Calculated properties

SrGe4O9 in P321, no. 150, (10-10) surface, GeO (out of GeO2) termination above O (out of GeO2) and O | r²SCAN | out-of-plane displacement of outer germanium atoms (positive away from the slab centre) -0.68 Å | out-of-plane displacement of outer oxygen atoms (positive away from the slab centre) -0.59 Å
(Ba0.625Sr0.375)2SiO4 in Pnma, no. 62, random alloy | HSE06 (remark: The cell didn't keep the structure that is given, since the atoms of one kind of site moved 0.26 Å together, so its values are those of a distorted form) | calculated band gap Eg 6.3 eV
Y0.75Sc0.25VO4 in I4_1/a, no. 88, random alloy | HSE06 | conduction band edge near k = (0.01, 0.27, 1) relative to the VBM 4.51 eV
Cu2CdSiSe4 in Pmn21, Se vacancy, site 4b at 0.23 0.16 0.64 | HSE06 (remark: further charges may be stable) | ε(2+/0) − Ev 0.25 eV | Ec − ε(2+/0) 1.32 eV | ε(0/2−) − Ev 1.56 eV | Ec − ε(0/2−) 0.01 eV
BaPdAs in P-6m2, no. 187, barium vacancy migration, path: the easiest that leads in all three directions | r2SCAN+rVV10 on a learned potential's paths | Em (3D) 3.44 eV
(Ba0.75Sr0.25)2ZnWO6 in Fm-3m, no. 225, random alloy | HSE06 | calculated electronic band gap Eg with SOC included 4.49 eV | calculated Eg (direct) 4.57 eV | calculated Eg bowing factor 0.06 eV
SrSb2F12 in C2 | r2SCAN+rVV10 | exfoliation energy (E_exf) 13.0 meV Å⁻² | exfoliation energy 20 meV atom⁻¹ | ionization potential of the 2D sheet 11.23 eV
CaMg2Ni9 in R-3m, no. 166, neutral V_Ca, Ca-rich growth conditions | r²SCAN | unrelaxed E_form 3.70 eV | change in total magnetization 2.2 μB
CuB2S4O16 in P-1, no. 2 | r²SCAN | ΔHf -1.5 eV per atom
CdGa4Sb4Se in R3m, no. 160, In_Cd, in the growth regime where the defect forms most readily | r2SCAN+rVV10 with HSE06 band edges | E_f(q = +1, EF = E_VBM) -0.01 eV | E_f(q = 0, EF = E_VBM) 0.78 eV | E_f(q = -1, EF = E_VBM) 1.83 eV
monoclinic As2Te3 | r2SCAN+rVV10 | mean atomic volume 29 Å³ per atom [experiment: volume = 28.47 Å³/atom (diffraction)]
TiV2N in P4/nmm, no. 129, (101) surface, TiV termination above N | r²SCAN | specific surface energy 2.8 J/m2
LuNiO3 in P2_1/c, no. 14 | r2SCAN+U | net spin moment 0.2 μB per atom
Mg3WO6 in R-3, Cl on O's site, site 18f at 0.02 0.2 0.4 | r2SCAN with HSE06 band edges (remark: further charges may be stable) | ZPL for capture of a valence-band hole (initial charge state 0) 3.64 eV | lattice relaxation energy for hole capture by the 0 charge state 1.03 eV | mean phonon energy Eph for capture of a hole by the 0 charge state 77 meV | lower-bound Huang-Rhys factor for capture of a hole by the defect with charge 0 13.4 | crossing-point barrier for nonradiative multiphonon hole capture by the center in charge state 0 1.64 eV | emission maximum assuming radiative hole capture by a center of charge 0 2.61 eV
ruarsite (RuAsS) in P2_1/c, no. 14, (100) surface, S termination above Ru | r²SCAN | out-of-plane displacement of outer sulfur atoms (positive away from the slab centre) -0.15 Å
Si, Al_Si-Au_Si associate | HSE06 (remark: another spin is within 0.1 eV) | M_tot (q = 0) 2 μB
SrCaNF in R3m, no. 160, Co_Ca, in the growth regime where the defect forms most readily | r2SCAN with HSE06 band edges | defect formation energy E^f for a mid-gap Fermi level 1.49 eV
Si2ON2 in Cmc21, B on Si's site | HSE06 (remark: further charges may be stable) | full width at half maximum of the emission band at room temperature for electron capture at charge 0 0.78 eV
KF·2H2O in Pmc2_1, no. 26, F_O, 2b site (0.5, 0.21, 0.6), under growth conditions most favorable to the defect | r2SCAN+rVV10 with HSE06 band edges | E_f(q = +1, EF = E_VBM) -2.15 eV | E_f(q = -1, EF = E_VBM) 6.56 eV
K3Os(SO2)(CN)4·H2O in P-1, no. 2, (010) surface, ONH termination above H, from the bulk band edges | HSE06 | EA 2.8 eV
stannite-type Cu2CoSnSe4, (001) surface, half a layer of Cu termination above 2 Se, from the bulk band edges | r²SCAN | E_vac − E_VBM 5.0 eV
spinel Er2MgSe4, F_Se, in the growth regime where the defect forms most readily | r2SCAN+rVV10 with HSE06 band edges | defect formation energy E^f for a mid-gap Fermi level 0.38 eV
monoclinic beta-MoO3 | r²SCAN | ΔHf -2.1 eV per atom [experiment: MoO3 (Pnma): formation enthalpy = -745.3 kJ/mol (298 K, Kubaschewski thermochemical tables)]
GaAlTe3 in Cc, no. 9, Te_Al | HSE06 | ε(+/0) − Ev 0.33 eV | Ec − ε(+/0) 1.07 eV | ε(0/−) − Ev 0.57 eV | Ec − ε(0/−) 0.83 eV